{"formula": "PbSiP2", "sg": "P3m1, No. 156", "case": "-1.5% biaxial strain in the (0001) plane", "xc": "rev-vdW-DF2", "computed band gap [eV]": 0.00}
{"formula": "VNbTiRu3", "sg": "P4mm, No. 99", "xc": "MACE-MPA-0 (machine-learned potential)", "volume [Å³/atom]": 14.8}
{"formula": "Sc4NiAu2Ga", "sg": "R-3m, No. 166", "xc": "MACE-MPA-0 (machine-learned potential)", "lowest optical phonon at the zone centre (negative if imaginary) [cm⁻¹]": -25.05}
{"formula": "Mg4SSe2Te", "sg": "Ama2, No. 40", "xc": "BLYP", "volume [Å³/atom]": 28.5}
{"formula": "MgCd2Zn3S6", "sg": "P3m1, No. 156", "case": "+2% biaxial strain in the (11-20) plane", "xc": "r²SCAN", "electron effective mass [m_e]": 0.20}
{"formula": "SrAuAs", "sg": "P-6m2", "case": "at 0.5 GPa", "xc": "vdW-DF3-opt2", "density of states within about 0.2 eV of the Fermi level [states/eV per atom]": 0.145}
{"formula": "L12 Ni3In", "case": "+5.4% shear strain between [110] and [001]", "measured": "unstrained Ni3In (P63/mmc): band gap = 0 eV (a metal, no gap)", "xc": "HSE06", "computed band gap [eV]": 0.00}
{"formula": "LaOs4As12", "sg": "Im-3, No. 204", "xc": "LDA", "density of states within about 0.4 eV of the Fermi level [states/eV per atom]": 0.589}
{"formula": "Sc2YS", "sg": "R-3m, No. 166", "xc": "SevenNet-l3i5 (machine-learned potential)", "bulk modulus [GPa]": 55}
{"formula": "CrSi2-type WAl2", "case": "at 4 GPa", "xc": "HSE06", "density of states within about 0.2 eV of the Fermi level [states/eV per atom]": 0.534}
{"formula": "TaCo4Al5", "sg": "P4/mmm, No. 123", "case": "-0.5% biaxial strain in the (001) plane", "xc": "MACE-MPA-0 (machine-learned potential)", "energy relative to the unstrained cell [meV/atom]": 0.571, "mean in-plane stress, positive in tension [GPa]": -1.457}
{"formula": "C12H10CuN12", "sg": "P-1, No. 2", "xc": "rVV10", "largest spin moment on one atom [μB]": 0.617}
{"formula": "C6H12N2O8", "sg": "P-1, No. 2", "case": "at 6 GPa", "xc": "HISS", "computed smallest direct gap [eV]": 6.039, "hole mass (harmonic mean over directions) [m_e]": 3.003}
{"formula": "CsGaCdCl6", "sg": "P312", "xc": "HSE06", "remark": "doubtful", "hole mass (harmonic mean over directions) [m_e]": 3.300}
{"formula": "NaAgO2", "sg": "Pmmm", "xc": "MACE-MPA-0 (machine-learned potential)", "formation energy [eV/atom]": -0.76}
{"formula": "Cs2AlInC4O12", "sg": "P-1, No. 2", "case": "on the lattice of Cs2AlGaC4O12", "xc": "HSE06", "computed smallest direct gap [eV]": 5.951}
{"formula": "C4H12F4O2Se2Sn2", "sg": "P-1, No. 2", "case": "at 1.5 GPa", "xc": "DD-r2SCANH", "computed smallest direct gap [eV]": 6.360}
{"formula": "AgHg2InSe2S2", "sg": "Cm, No. 8", "xc": "r²SCAN", "energy relative to the Fmm2 order [meV/atom]": -1.520}
{"formula": "CdZnSnO4", "sg": "Pmma", "xc": "MACE-MPA-0 (machine-learned potential)", "volume [Å³/atom]": 13.4}
{"formula": "CdI2-type titanium ditelluride", "case": "-3% biaxial strain in the (11-20) plane", "measured": "unstrained TiTe2 (P-3m1): volume = 26.76 Å³/atom (diffraction)", "xc": "rVV10", "volume [Å³/atom]": 26.9}
{"formula": "Ba3Sr3Zn2CdSn3", "sg": "Imm2, No. 44", "xc": "r2SCAN+D3(BJ)", "volume [Å³/atom]": 33.8}
{"formula": "KCoAu3C6N6", "sg": "P312, No. 149", "measured": "volume = 18.54 Å³/atom (diffraction)", "xc": "GGA-PBEsol", "remark": "doubtful: the run may have ended in a false, metastable or unconverged electronic or spin state", "volume [Å³/atom]": 17.1}
{"formula": "SrZnAsH", "sg": "R-3m, No. 166", "xc": "MACE-MPA-0 (machine-learned potential)", "volume [Å³/atom]": 20.3}
{"formula": "Na2SiSe3", "sg": "Cmc21, No. 36", "case": "+0.5% biaxial strain in the (001) plane", "xc": "HSE06", "longest distance from Na to its first shell of neighbours [Å]": 3.161, "strain normal to the (001) plane [%]": -0.255}
{"formula": "Cs2K2HfS4", "sg": "C222, No. 21", "xc": "GGA-PBEsol", "electron effective mass [m_e]": 0.53}
{"formula": "ScAuGa", "sg": "P-6m2", "xc": "PET-MAD-S 1.6 (machine-learned potential)", "formation energy [eV/atom]": -0.80}
{"formula": "C15H15N3O2", "sg": "P-1, No. 2", "case": "at 1 GPa", "xc": "r2SCAN+D3(BJ)", "hole mass (harmonic mean over directions) [m_e]": 2.420}
{"formula": "Mg3MoN3", "sg": "Cmcm, No. 63", "case": "+1.6% biaxial strain in the (001) plane, other dimensions held", "xc": "rSCAN", "density of states within about 0.4 eV of the Fermi level [states/eV per atom]": 0.112}
{"formula": "AuGaSe2", "sg": "P-4m2", "xc": "r2SCAN+D4", "formation energy [eV/atom]": -0.34}
{"formula": "Mg2ScNi9", "sg": "R-3m, No. 166", "case": "+2% biaxial strain in the (0001) plane", "xc": "GGA-PBEsol", "density of states within about 0.4 eV of the Fermi level [states/eV per atom]": 1.088, "spin polarisation near the Fermi level [%]": -16.02, "largest spin moment on one atom [μB]": 0.221, "energy relative to the unstrained cell [meV/atom]": 8.592, "mean in-plane stress, positive in tension [GPa]": 5.628}
{"formula": "MnNi6Zn", "sg": "P-6m2", "case": "-2.4% uniaxial strain along [1-100]", "xc": "OFR2", "magnetic moment [μB/atom]": 0.78}
{"formula": "ZrSiS (zirconium silicon sulfide)", "sg": "P4/nmm, No. 129", "measured": "a = 3.545, c = 8.058 Å (tetragonal PbFCl type, single crystal, 293 K, single-crystal X-ray diffraction), density = 4.91 g/cm³ (tetragonal, directly measured density)", "xc": "r²SCAN", "lattice constant a [Å]": 3.556, "lattice constant c [Å]": 8.107, "density [g/cm³]": 4.904, "mean distance to the nearest neighbour [Å]": 2.614, "shortest distance from Si to its first shell of neighbours [Å]": 2.514, "longest distance from Si to its first shell of neighbours [Å]": 2.814}